First-principles data

| Compound | Symmetry | Case | Method | Remark | Result | lab value |
|---|---|---|---|---|---|---|
| C<sub>22</sub>H<sub>10</sub>Cl<sub>4</sub>N<sub>2</sub> | P-1 | at 2 GPa | rVV10 | - | electron band mass 1.43 m_0 | - |
| Cu<sub>2</sub>Pd<sub>3</sub>W | P4/mmm | +2% biaxial strain in the (001) plane | TASK | - | electronic DOS in a window of about ±0.2 eV centered on the Fermi energy 0.476 states/eV per atom | - |
| Al<sub>6</sub>Se<sub>5</sub>S | P3m1 | - | rev-vdW-DF2 | - | arithmetic mean of the Voigt and Reuss shear moduli 18.54 GPa; Hill Young's modulus E<sub>H</sub> 46.34 GPa; c<sub>11</sub> 94.46 GPa; c<sub>12</sub> 25.03 GPa; c<sub>13</sub> 10.36 GPa | - |
| tetragonal perovskite MnKF<sub>3</sub> | I4/mcm | +3% uniaxial strain along [001] | HSE | not the ground state | magnetic moment per atom 1.0 μB per atom | - |
| CeMnOTe2 | C2/m | - | GGA-PBEsol | - | E<sub>f</sub> -1.5 eV/atom | - |
| K<sub>2</sub>Na<sub>4</sub>I<sub>5</sub>Cl | C2/m | - | WC | - | electron band mass 0.32 m_0 | - |
| MoW2Se3Te3 | P3m1 | at 1 GPa | r2SCAN-L | - | electronic DOS in a window of about ±0.2 eV centered on the Fermi energy 0.366 states/eV per atom | - |
| Cu<sub>4</sub>AgSc | F-43m | - | HSE | - | electronic DOS in a window of about ±0.2 eV centered on the Fermi energy 0.464 states/eV per atom | - |
| AlFe<sub>3</sub>V<sub>2</sub> | P4/mmm | - | PBEsol+SOC | - | magnetic moment per atom 0.1 μB per atom | - |
| LuYAsSb | R3m | - | optB88-vdW | - | electronic DOS in a window of about ±0.2 eV centered on the Fermi energy 0.144 states/eV per atom | - |
| BiCu<sub>2</sub>LaO<sub>2</sub>S<sub>2</sub> | Cmm2 | - | r²SCAN | - | cell volume per atom 17 Å^3/atom | - |
| CuSr<sub>2</sub>F<sub>6</sub> | Cmce | +1% uniaxial strain along [100] | r²SCAN | - | unit-cell parameter a 16.59 Å; length of lattice vector b 5.701 Å; c 5.699 Å; density 4.345 g cm⁻³; mean nearest-neighbor separation 2.153 Å; shortest bond length from Cu to its first coordination sphere 1.896 Å | CuSr2F6 (Cmce): a = 16.446, b = 5.708, c = 5.708 Å (diffraction, on the paper's own axes); unstrained CuSr2F6 (P-4b2): density = 4.29 g/cm³ (powder, direct density measurement) |
| Pb3Sn2Se5 | I4/mmm | +1% biaxial strain in the (001) plane | GGA-PBEsol | - | strain energy 2.388 meV/atom; mean biaxial stress (tension positive) 1.390 GPa | - |
| SrIn | R-3m | started as R-3m | r2SCAN+D3(BJ)-ATM | - | cell volume per atom 36 Å^3/atom | - |
| Al<sub>2</sub>Co<sub>5</sub>Fe | I4/mmm | - | MACE-MPA-0 (machine-learned potential) | - | cell volume per atom 12 Å^3/atom | - |
| Co<sub>2</sub>Ta | Fd-3m | +1.5% biaxial strain in the (001) plane | r²SCAN | doubtful | strain energy 5.761 meV/atom; mean biaxial stress (tension positive) 4.687 GPa | - |
| Ni5Si | C2/m | - | PBEsol+DMFT | - | largest long-lived d-shell local moment in the paramagnetic state 0.167 μB; highest instantaneous on-site magnetic moment of the d electrons 1.018 μB; mass enhancement m*/m 1.687 | - |
| ordered Mg<sub>0.5</sub>Cd<sub>0.5</sub>GeP<sub>1.5</sub>As<sub>0.5</sub> | P1 | - | MACE-MPA-0 (machine-learned potential) | - | softest optical mode frequency at q = 0 (negative if unstable) 66.11 cm^-1 | - |
| WBi<sub>2</sub>O<sub>6</sub> | C2/m | - | r²SCAN | doubtful | harmonic average of the effective mass of holes over crystal directions 1.976 m_0 | - |
| Hf2VPb | P4/mmm | - | HSE | doubtful: it includes the strain energy of another functional's geometry | E<sub>f</sub> 0.0 eV/atom | - |
| α-N | Pa-3 | -1.2% uniaxial strain along [110] | rev-vdW-DF2 | doubtful | harmonic average of the effective mass of holes over crystal directions 7.152 m_0 | - |
| Ag2SnSiTe4 | Fmm2 | - | r²SCAN | - | computed band gap 0.2 eV | - |
| SnMn<sub>3</sub> | P6<sub>3</sub>/mmc | - | GGA-PBEsol | - | magnetic moment per atom 1.3 μB per atom | - |
| AgLa<sub>2</sub>N<sub>2</sub>O | C2/m | - | GGA-PBEsol | - | cell volume per atom 16 Å^3/atom | - |